[DFT-r2SCAN] Ti₄Mg₃CaN₈ (space group P1, no. 1): density = 3.349 g/cm³, mean distance to the nearest neighbour = 1.970 Å, lattice constant a = 5.106 Å, lattice constant b = 5.840 Å, lattice constant c = 6.926 Å, mean distance from the Ca site to its 4 nearest neighbours = 2.325 Å
[optB88-vdW] CdP2 (space group Pna21): electron effective mass = 0.53 m_e
[vdW-DF-cx] ZnCo₂Hf₂ (space group Immm, no. 71): volume = 15 Å³/atom
[DFT-HSE06] AlB₄N₅ (space group I-4, no. 82), uniaxial [001] strain of -3%: calculated band gap = 5.0 eV
[v2-sregTM] Ni₁₂Co₃Fe (space group P4/mmm, no. 123): density of states within about 0.4 eV of the Fermi level = 1.037 states/eV per atom, spin polarisation near the Fermi level = -70.83 %, largest spin moment on one atom = 2.889 μB
[DFT-PBEsol] InCdAg₃Au₄ (space group P1, no. 1): lattice constant a = 4.137 Å, lattice constant b = 5.033 Å, lattice constant c = 8.735 Å, density = 14.11 g/cm³, mean distance to the nearest neighbour = 2.886 Å
[DFT-r2SCAN] MoNb₂Ge₂ (space group P4/mbm, no. 127): elastic constant C33 = 273.6 GPa, elastic constant C44 = 131.8 GPa, Poisson's ratio (Hill average) = 0.276, longitudinal speed of sound in a polycrystal = 6.202 km/s, transverse speed of sound in a polycrystal = 3.451 km/s, elastic Debye temperature = 452.0 K
[DFT-HSE06] delafossite LaCuO2 (space group R-3m), -0.8% biaxial strain in the (10-10) plane: volume = 18 Å³/atom [measured: unstrained LaCuO2 (R-3m): volume 18.10 Å³/atom (diffraction)]